compound & symmetry & case & theory & remark & result & experiment \\
\hline
InGa$_3$Al$_2$N$_6$ & P3m1 & +2.4% biaxial strain in the (0001) plane & GGA-PBE & - & volume 12 Å3/atom & - \\
H$_2$HgSiO$_4$ & Pm & - & MACE-MPA-0 (machine-learned potential) & - & minimum optical phonon frequency ω$_{min}$ at the Γ point (imaginary modes negative) 76.27 cm-1 & - \\
TaW$_5$ & Cmmm & - & EAM (force field) & without LO-TO splitting & maximum zone-center phonon frequency (no LO-TO splitting) 226 cm-1 & - \\
IrCuAl & F$\bar{4}$3m & - & PET-OMat-S (machine-learned potential) & - & polycrystalline shear modulus in the Voigt-Reuss-Hill approximation 3.16 GPa; isotropic Young's modulus in the Voigt–Reuss–Hill (VRH) scheme 9.42 GPa; elastic constant C$_{11}$ 161.5 GPa; elastic constant C$_{12}$ 158.3 GPa; elastic constant C$_{44}$ 5.02 GPa; ν$_{VRH}$ 0.490 & - \\
LiBiHfTiO$_6$ & F$\bar{4}$3m & at 6 GPa & GGA-PBEsol & - & volume 12 Å3/atom & - \\
Cr$_3$Ge & Pm$\bar{3}$m & - & PBEsol+SOC & - & average DOS within approximately ±0.2 eV of the Fermi level 1.413 states/eV per atom; ⟨v$_F$⟩ 2.320 10⁵ m/s & - \\
Si$_2$CGe & P3m1 & -3% biaxial strain in the (0001) plane & PET-OMAD-S (machine-learned potential) & - & strain energy 10.99 meV per atom; half-trace of the in-plane stress tensor (compression negative) -1.803 GPa & - \\
In$_4$Al$_2$N$_5$P & Cm & - & r²SCAN+rVV10 & - & average DOS within approximately ±0.4 eV of the Fermi level 0.054 states/eV per atom & - \\
hexagonal YSi$_2$ & - & +3% biaxial strain in the (0001) plane & GGA-PBE & without LO-TO splitting & maximum zone-center phonon frequency (no LO-TO splitting) 328 cm-1 & - \\
NiAs-type MnSe & P63/mmc & +3% biaxial strain in the (0001) plane & GGA-PBEsol & - & theoretical electronic band gap 0.2 eV & unstrained MnSe (NaCl type, Fm-3m): band gap = 2.5 eV \\
CoPd$_3$Ni$_2$Si$_3$ & I$\bar{4}$m2 & at 12 GPa & r²SCAN & - & volume 13 Å3/atom & - \\
NiSi & P63/mmc & started as wurtzite & GGA-PBEsol & - & average DOS within approximately ±0.2 eV of the Fermi level 0.501 states/eV per atom; ⟨v$_F$⟩ 6.831 10⁵ m/s & - \\
ordered In$_{0.4}$Al$_{0.6}$N & R$\bar{3}$m & +1.2% biaxial strain in the (0001) plane & DFT-LDA & - & hole effective mass m$_h$* harmonically averaged over directions 0.770 m₀ & - \\
PbHgSeTe & P3m1 & - & r²SCAN & - & theoretical electronic band gap 0.3 eV & - \\
NbHf$_3$O$_8$ & P2/m & +3% uniaxial strain along [010], other dimensions held & GGA-PBE & doubtful & average DOS within approximately ±0.4 eV of the Fermi level 0.300 states/eV per atom & - \\
Fe$_5$Pd & P$\bar{3}$m1 & - & GGA-PBEsol & not the ground state & average DOS within approximately ±0.4 eV of the Fermi level 1.328 states/eV per atom; spin polarization near E$_F$ -47.72 %; largest single-site spin moment (m$_{max}$) 2.737 μB & - \\
Li3LaPBi & P3m1 & - & AM05 & without LO-TO splitting & maximum zone-center phonon frequency (no LO-TO splitting) 428 cm-1 & - \\
NiAuIn & P6$_3$/mmc & - & r²SCAN+rVV10 & - & average DOS within approximately ±0.2 eV of the Fermi level 0.545 states/eV per atom & - \\
PtCuAl & P3m1 & - & GGA-PBEsol & - & ΔE$_f$ -0.3 eV atom⁻¹ & - \\
GaAlS3 & Cc & +0.75% biaxial strain in the (001) plane & r²SCAN & - & maximum first-shell Al–neighbour separation r$_{max}$ 2.305 Å; strain component in the direction normal to (001) -0.277 % & - \\
SnPtSe$_2$S$_2$ & - & two-dimensional crystal & GGA-PBEsol & without LO-TO splitting & maximum zone-center phonon frequency (no LO-TO splitting) 327 cm-1 & - \\
Fe3Ni2Co3Ga2 & P4mm & - & GGA-PBE & - & average DOS within approximately ±0.2 eV of the Fermi level 0.761 states/eV per atom; spin polarization near E$_F$ -46.48 %; largest single-site spin moment (m$_{max}$) 2.812 μB & - \\
InN & - & - & PW91 & - & elastic constant C$_{44}$ 46.48 GPa; ν$_{VRH}$ 0.312; hardness (Vickers, empirical estimate) 7.942 GPa; isotropic aggregate V$_P$ 5.380 km/s; transverse wave speed c$_T$ in a polycrystalline solid 2.812 km/s; Debye temperature from elastic wave velocities 371.1 K & nanoindentation hardness = 8.8 GPa (295 K, nanoindentation on the basal faces), Debye temperature = 660 K (calorimetric, fit over narrow temperature range, heat capacity Debye fit); InN (P63mc): C44 = 55 GPa (film, grazing-incidence inelastic x-ray scattering) \\
TiGe & F$\bar{4}$3m & on the lattice of SnGe & PET-OMat-S (machine-learned potential) & - & polycrystalline shear modulus in the Voigt-Reuss-Hill approximation 0.31 GPa; isotropic Young's modulus in the Voigt–Reuss–Hill (VRH) scheme 0.940 GPa; elastic constant C$_{11}$ 25.26 GPa; elastic constant C$_{12}$ 24.88 GPa; elastic constant C$_{44}$ 0.44 GPa; ν$_{VRH}$ 0.494 & - \\
YInSc$_5$N$_7$ & Cm & +1% biaxial strain in the (001) plane & GGA-PBE & - & strain energy 2.802 meV per atom; half-trace of the in-plane stress tensor (compression negative) 3.573 GPa & - \\
TiPBr & P$\bar{6}$m2 & -1.5% biaxial strain in the (0001) plane & PBE0 & doubtful: the step to a band edge, which was taken from another method's bands, may not hold here & theoretical electronic band gap 1.5 eV & - \\
PtNi & R$\bar{3}$m & - & TPSS & doubtful: it includes the strain energy of another functional's geometry & ΔE$_f$ 0.0 eV atom⁻¹ & PtNi (P4/mmm): formation enthalpy = -19 kJ/mol (298 K, calorimetry) \\
Co$_3$NiSi$_8$ & I4/mmm & +1% biaxial strain in the (001) plane & GGA-PBE & - & average DOS within approximately ±0.4 eV of the Fermi level 0.277 states/eV per atom; strain energy 1.679 meV per atom; half-trace of the in-plane stress tensor (compression negative) 2.120 GPa & - \\
KLaTi2O6 & Amm2 & +3.38% shear strain between [100] and [001] & GGA-PBE & doubtful & hole effective mass m$_h$* harmonically averaged over directions 1.305 m₀ & - \\
Si$_2$GeO$_6$ & C222 & -2% biaxial strain in the (001) plane & HSE06@PBE & - & theoretical smallest direct gap 6.665 eV & - \\
Co$_3$PdMn$_3$ & R3 & - & GGA-PBEsol & - & volume 11 Å3/atom & - \\
CoNiSi$_2$As$_2$ & R3m & +3.6% shear strain between [1-100] and [11-20] & PET-OMat-S (machine-learned potential) & - & strain energy 0.800 meV per atom; shearing stress 0.506 GPa & - \\